First-principles data

HfZr3SSe7 (P3m1, trigonal) by r2SCAN+D3(BJ) => computed smallest valence-to-conduction band gap at the same k-point 1.219 eV
cesium indium iodide (Cs3In2I5) (C2/m, monoclinic) by HSE => computed smallest valence-to-conduction band gap at the same k-point 3.373 eV
lithium tin nitride (LiSnN) (P63mc, hexagonal) by mBJ => computed smallest valence-to-conduction band gap at the same k-point 2.153 eV
scandium indium aluminum nitride (Sc2InAlN4) (P2/m, monoclinic) by HSE => computed smallest valence-to-conduction band gap at the same k-point 2.708 eV
Bi3SbSe3Te3 (R3m, rhombohedral) by HSE06+D3(BJ) => computed smallest valence-to-conduction band gap at the same k-point 0.686 eV
Au2HPS4 (P1, triclinic) by HSE => computed smallest valence-to-conduction band gap at the same k-point 3.188 eV
rubidium barium tantalum oxide (RbBa2TaO5) (Immm, orthorhombic), +0.8% equibiaxial strain in (010) by evGW0@PBEsol => computed smallest valence-to-conduction band gap at the same k-point 4.829 eV
Sr4SbBiO (I4mm) by r2SCAN+D3(BJ) => computed smallest valence-to-conduction band gap at the same k-point 1.464 eV
Sr2Ga2Al2TeS7 (Cm), +1.2% uniaxial strain along [100] by GGA-PBEsol => computed smallest valence-to-conduction band gap at the same k-point 2.633 eV
AgTlI2 (I4/mcm) by HSE => computed smallest valence-to-conduction band gap at the same k-point 2.238 eV
cesium magnesium bromide (CsMgBr3) (P63/mmc, hexagonal), constrained to the CsMgI3 lattice by r²SCAN => computed smallest valence-to-conduction band gap at the same k-point 4.404 eV
lithium thallium gallium telluride (Li2TlGaTe4) (I-4, tetragonal), uniaxially strained by +1% along [001] by r2SCAN0 => computed smallest valence-to-conduction band gap at the same k-point 2.519 eV
Li2SiN2 (I4/mmm, tetragonal), constrained to the Li2CN2 lattice by B3PW91 => computed smallest valence-to-conduction band gap at the same k-point 3.067 eV
SiGe (Imm2, orthorhombic), -2.4% biaxial strain in (001), no Poisson relaxation by evGW0@r2SCAN => computed smallest valence-to-conduction band gap at the same k-point 0.919 eV
Al3N2P (P31m, trigonal), constrained to the Ga3N2P lattice by HSE => computed smallest valence-to-conduction band gap at the same k-point 2.203 eV
C2F6S (P21/m, monoclinic), pressure: 3 GPa by HSE06+D3(BJ) => computed smallest valence-to-conduction band gap at the same k-point 7.003 eV
LiCdPTe4 (I-4, tetragonal), uniaxially strained by -0.8% along [110] by r²SCAN => computed smallest valence-to-conduction band gap at the same k-point 1.357 eV
strontium calcium nitride (SrCa2N2) (P-3m1, trigonal) by HSE => computed smallest valence-to-conduction band gap at the same k-point 2.933 eV
AgScSO5 (C2/c, monoclinic) by DD-RSH-CAM => computed smallest valence-to-conduction band gap at the same k-point 6.156 eV
Pb4ZnS3Se2 (I4mm, tetragonal) by HSE => computed smallest valence-to-conduction band gap at the same k-point 1.484 eV
lithium indium selenide (LiInSe2) (P-4m2, tetragonal) by r²SCAN => computed smallest valence-to-conduction band gap at the same k-point 1.710 eV [experimental value: LiInSe2 (Pna21): band gap 2.83 eV (300 K, UV-vis-NIR transmission)]
magnesium gallium selenide (MgGa2Se4) (R-3m, rhombohedral) by M06-SX => computed smallest valence-to-conduction band gap at the same k-point 1.647 eV [experimental value: band gap 2.2 eV (290 K, optical absorption)]
Pb2CdS2Se (P-3m1, trigonal) by r²SCAN => computed smallest valence-to-conduction band gap at the same k-point 1.110 eV
indium gallium arsenide (In5Ga3As8) (R3m, rhombohedral) by HSE => computed smallest valence-to-conduction band gap at the same k-point 0.396 eV